Calculated properties

We ran r²SCAN+U on NiAs2O6 in P-31m and found that its maximum spin moment within an atomic sphere is 1.75 μ_B. In the lab, NiAs2O6 (P-31m) shows an ordered moment of 2.11 μB (for Ni, neutron powder diffraction).
When FeAuZn6 in No. 123 is calculated with r²SCAN, the maximum spin moment within an atomic sphere is 2.63 μ_B.
We ran r²SCAN+U on 6H-strontium manganite and found that its maximum spin moment within an atomic sphere is 2.51 μ_B, its mean spin splitting ⟨ΔE_s⟩ of the filled bands (topmost 1 eV) is 0.008 eV, its average spin splitting in the lowest 1 eV of unoccupied states is 0.005 eV and its total energy of the lowest non-AM ordering minus that of the lowest AM ordering is 3.5 meV per magnetic atom. In the lab, SrMnO3 (cubic perovskite, Pm-3m) shows an ordered moment of 2.6 μB (for Mn).
We ran r²SCAN on Mn4Ni5Si3 in No. 38 and found that its maximum spin moment within an atomic sphere is 3.80 μ_B and its total energy of the lowest non-AM ordering minus that of the lowest AM ordering is -19 meV per magnetic atom.
When CaVF5 in No. 14 is calculated with r²SCAN+U, the maximum spin moment within an atomic sphere is 1.50 μ_B, the mean spin splitting ⟨ΔE_s⟩ of the filled bands (topmost 1 eV) is 0.001 eV, the average spin splitting in the lowest 1 eV of unoccupied states is 0.003 eV and the total energy of the lowest non-AM ordering minus that of the lowest AM ordering is 0.0 meV per magnetic atom.
When tantalite-(Mn) (manganese tantalate) is calculated with r²SCAN+U, the maximum spin moment within an atomic sphere is 4.23 μ_B and the total energy of the lowest non-AM ordering minus that of the lowest AM ordering is -2.1 meV per magnetic atom.
When Ag3CuF6 in P21/c is calculated with r²SCAN+U, the maximum spin moment within an atomic sphere is 0.79 μ_B, the mean spin splitting ⟨ΔE_s⟩ of the filled bands (topmost 1 eV) is 0.011 eV, the average spin splitting in the lowest 1 eV of unoccupied states is 0.061 eV and the total energy of the lowest non-AM ordering minus that of the lowest AM ordering is 4.7 meV per magnetic atom.
When AgAlF5 in No. 71 is calculated with r²SCAN, the maximum spin moment within an atomic sphere is 0.61 μ_B.
When Na2Ti2As2O in No. 139 is calculated with r²SCAN, the maximum spin moment within an atomic sphere is 0.49 μ_B and the total energy of the lowest non-AM ordering minus that of the lowest AM ordering is -32 meV per magnetic atom.
We ran r²SCAN+rVV10 on V2MoSe6 in No. 12 and found that its maximum spin moment within an atomic sphere is 0.84 μ_B.
We ran r²SCAN on V6Rh5Pt in No. 71 and found that its maximum spin moment within an atomic sphere is 1.14 μ_B and its total energy of the lowest non-AM ordering minus that of the lowest AM ordering is -13 meV per magnetic atom.
When Tl3Ce2BiS6 in No. 12 is calculated with r²SCAN+rVV10, the maximum spin moment within an atomic sphere is 1.00 μ_B.
When Sr2CaOsO6 in No. 14 is calculated with r²SCAN, the maximum spin moment within an atomic sphere is 0.87 μ_B and the total energy of the lowest non-AM ordering minus that of the lowest AM ordering is -32 meV per magnetic atom.
We ran r²SCAN on LiBa2Cu3O6 in No. 69 and found that its maximum spin moment within an atomic sphere is 0.59 μ_B and its total energy of the lowest non-AM ordering minus that of the lowest AM ordering is -17 meV per magnetic atom.
We ran r²SCAN+U+rVV10 on MgV2I6 in C2/m and found that its maximum spin moment within an atomic sphere is 2.71 μ_B.
We ran r²SCAN on SrAg2ZnF8 in P-1 and found that its maximum spin moment within an atomic sphere is 0.56 μ_B.
We ran r²SCAN on Fe(N2H4)(PO4) in No. 56 and found that its maximum spin moment within an atomic sphere is 3.92 μ_B, its mean spin splitting ⟨ΔE_s⟩ of the filled bands (topmost 1 eV) is 0.024 eV, its average spin splitting in the lowest 1 eV of unoccupied states is 0.003 eV and its total energy of the lowest non-AM ordering minus that of the lowest AM ordering is 2.4 meV per magnetic atom.
We ran r²SCAN on HfTi3Nb2 in C2/m and found that its maximum spin moment within an atomic sphere is 0.81 μ_B.
We ran r²SCAN on V5Mn in No. 12 and found that its maximum spin moment within an atomic sphere is 1.13 μ_B.
When RbFePaO5 in No. 15 is calculated with r²SCAN+U, the maximum spin moment within an atomic sphere is 3.18 μ_B.
When BaGd2S4 in Pnma is calculated with r²SCAN+rVV10, the maximum spin moment within an atomic sphere is 6.96 μ_B and the total energy of the lowest non-AM ordering minus that of the lowest AM ordering is -0.9 meV per magnetic atom.
We ran r²SCAN+U on CaMnO3 (calcium manganate) in No. 74 and found that its maximum spin moment within an atomic sphere is 2.52 μ_B, its mean spin splitting ⟨ΔE_s⟩ of the filled bands (topmost 1 eV) is 0.051 eV, its average spin splitting in the lowest 1 eV of unoccupied states is 0.021 eV and its total energy of the lowest non-AM ordering minus that of the lowest AM ordering is 1.3 meV per magnetic atom. In experiments on CaMnO3 (Pnma), the ordered moment is 2.6 μB (for Mn).
We ran r²SCAN on SrFeHf2N4 in No. 63 and found that its maximum spin moment within an atomic sphere is 2.73 μ_B.
When Cs2Cu3HfF12 in No. 166 is calculated with r²SCAN+U, the maximum spin moment within an atomic sphere is 0.80 μ_B.
We ran r²SCAN on FrCuAlF6 in No. 74 and found that its maximum spin moment within an atomic sphere is 0.78 μ_B, its mean spin splitting ⟨ΔE_s⟩ of the filled bands (topmost 1 eV) is 0.004 eV, its average spin splitting in the lowest 1 eV of unoccupied states is 0.006 eV and its total energy of the lowest non-AM ordering minus that of the lowest AM ordering is -0.1 meV per magnetic atom.
When HfTaMnFe in No. 99 is calculated with r²SCAN, the maximum spin moment within an atomic sphere is 1.03 μ_B.
When YTiZn2 in P4/mmm is calculated with r²SCAN, the maximum spin moment within an atomic sphere is 0.78 μ_B.
We ran r²SCAN on La2Co3NiP4 in No. 115 and found that its maximum spin moment within an atomic sphere is 1.34 μ_B.
When BaMn2(PO4)2 in No. 142 is calculated with r²SCAN+U, the maximum spin moment within an atomic sphere is 4.21 μ_B, the mean spin splitting ⟨ΔE_s⟩ of the filled bands (topmost 1 eV) is 0.013 eV, the average spin splitting in the lowest 1 eV of unoccupied states is 0.006 eV and the total energy of the lowest non-AM ordering minus that of the lowest AM ordering is 0.5 meV per magnetic atom.
When CrVO3 in P1 is calculated with r²SCAN+U, the maximum spin moment within an atomic sphere is 2.42 μ_B.
When VMnP2 in Pmc21 is calculated with r²SCAN, the maximum spin moment within an atomic sphere is 2.89 μ_B and the total energy of the lowest non-AM ordering minus that of the lowest AM ordering is -42 meV per magnetic atom.
When NbVF6 in No. 225 is calculated with r²SCAN+U, the maximum spin moment within an atomic sphere is 2.18 μ_B.